Calculated properties

Task: estimate the r2SCAN result for Ca7Gd2O10 (space group R-3m).
Answer: density 4.51 g/cm3, decomposition energy (negative if stable) 79 meV atom⁻¹ and crystal binding energy relative to isolated atoms 5.96 eV per atom

Task: estimate the r2SCAN result for BiTaO4 (space group Cmc21).
Answer: density 9.05 g/cm3, decomposition energy (negative if stable) 20 meV atom⁻¹ and crystal binding energy relative to isolated atoms 6.01 eV per atom
In the lab, BiTaO4 (phase not stated) shows a density of 9.149 g/cm³ (from XRD lattice parameters).

Task: estimate the r²SCAN+rVV10 result for MnNiSi (space group P4/nmm).
Answer: formation energy -0.48 eV per atom

Q: What does r²SCAN+rVV10 give for Cs2Co2O5 (space group Cccm)?
A: The maximum local magnetic moment is 2.63 Bohr magnetons, the spontaneous magnetization is 0.00 T and the energy advantage of parallel spin alignment over the best alternative arrangement is -513 meV per magnetic atom.

Q: What does r²SCANh give for KMnO2 (space group Pmmn)?
A: The formation energy is -1.97 eV per atom.

Task: estimate the r²SCAN0 result for Sr2CaF6 (space group Immm).
Answer: calculated electronic band gap 10.27 eV

Q: What does r2SCAN give for WP2O7 (space group P21/c)?
A: The cell volume per atom is 14.1 Å³ per atom.
In experiments on WP2O7 (Pa-3), the volume is 12.56 Å³/atom (diffraction).

Task: estimate the r²SCAN+rVV10 result for Pr2InSb4 (space group P-4m2).
Answer: formation energy -0.85 eV per atom